Computed values

r2SCAN meta-GGA gives CdAg2ZrSc2 in P4/mmm (face: (0 0 1)) a surface energy of the most stable (001) termination of 1.15 J/m2 and a work function of the most stable (001) termination of 3.92 eV. r2SCAN meta-GGA predicts that orthorhombic TiCaO3 (no spin) has an atomic volume of 11.1 A^3/atom. When TiCaO3 (Pnma) is measured, the volume is 11.18 Å³/atom (298 K, diffraction). r2SCAN meta-GGA predicts that TaZrSi in Pnma (remark: −2.46 eV on another face) has a r2SCAN-calculated adsorption energy E_ads for OH of -2.743 eV. r²SCAN, of the electrons alone, at long wavelengths gives Zr3HfO8 in P-1 an optical anisotropy Δn of 0.094 and a RI of 2.186. r²SCAN+rVV10 predicts that LaCO in C2/m has a density ρ of 5.41 g/cm3, a decomposition energy ΔE_d (compound minus competing phases) of 49 meV/atom and a cohesive energy of 7.08 eV atom⁻¹. r2SCAN meta-GGA predicts that the (111) surface of InNi7Si16 in Fm-3m (no spin) has a surface energy γ of 0.72 J/m2. r2SCAN meta-GGA predicts that the (100) surface of orthorhombic SnPd2 has a vacuum work function of 4.49 eV. r2SCAN meta-GGA predicts that Rh2CaSi in Pnma has a heat of formation of -0.75 eV atom⁻¹. HSE06 hybrid DFT predicts that CsCdNO3Cl2 in P6_3/mmc has a theoretical minimum direct band gap of 5.30 eV. the study of doping limits (r²SCAN+rVV10, against HSE06's band edges) predicts that AlZnPS in Pmn2_1 has a p-type pinning energy relative to the VBM of 0.72 eV and an n-type doping limit below the conduction band minimum of 0.66 eV. r2SCAN meta-GGA gives Pd2NiF9 in P321 an atomic volume of 12.8 A^3/atom. r2SCAN meta-GGA gives OsCu48Sn15 in Fmm2 a heat of formation of 0.06 eV atom⁻¹.